At the r²SCAN+D3(BJ) level, HfSbTe$_{4}$ (C2/m) shows a cell volume per atom of 31.9 Å3/atom.
At the r²SCAN+D3(BJ) level, Sn3S2Te4 (P3m1) shows a cell volume per atom of 29.2 Å3/atom.
At the PET-OMAD-S (machine-learned potential) level, Zr4N3 (Cmmm) (-2.4% biaxial strain in the (001) plane) shows a cell volume per atom of 13.1 Å3/atom.
At the DFT (PBEsol) level, Ba3Y4O9 (R3) (-1.2% biaxial strain in the (0001) plane) shows a cell volume per atom of 16.4 Å3/atom.
According to EAM (force field), Co3Pt2 (P-3m1) (+1.5% biaxial strain in the (0001) plane) has a cell volume per atom of 13.1 Å3/atom.
At the OFR2 level, ScCdPS (R3m) shows a cell volume per atom of 25.2 Å3/atom.
According to DFT (PBEsol), Ag2Mo2O7 (P-1) has a cell volume per atom of 13.4 Å3/atom. In the lab, it shows a volume of 13.37 Å³/atom (diffraction).
At the PET-OMAD-S (machine-learned potential) level, SrPtSbAs (P21/m) shows a cell volume per atom of 24.2 Å3/atom.
At the MACE-MPA-0+D3(BJ) (machine-learned potential) level, CsMg3ZnPAs2 (Pmm2) (-1.5% (010) biaxial strain) shows a cell volume per atom of 23.6 Å3/atom.
At the DFT (PBEsol) level, strontium stannate (Imma) (+1% equibiaxial strain in (100)) shows a cell volume per atom of 13.5 Å3/atom. Measurements on unstrained SrSnO3 (Pnma) find a volume of 13.13 Å³/atom (diffraction).
At the r²SCAN+rVV10 level, C$_{3}$H$_{3}$BrN$_{2}$O$_{3}$ (P2$_{1}$/m) shows a cell volume per atom of 11.4 Å3/atom.
At the HSE06 hybrid DFT level, Hg$_{2}$Ag$_{3}$CuSi$_{2}$S$_{8}$ (P1) (at 1 GPa) shows a cell volume per atom of 21.4 Å3/atom.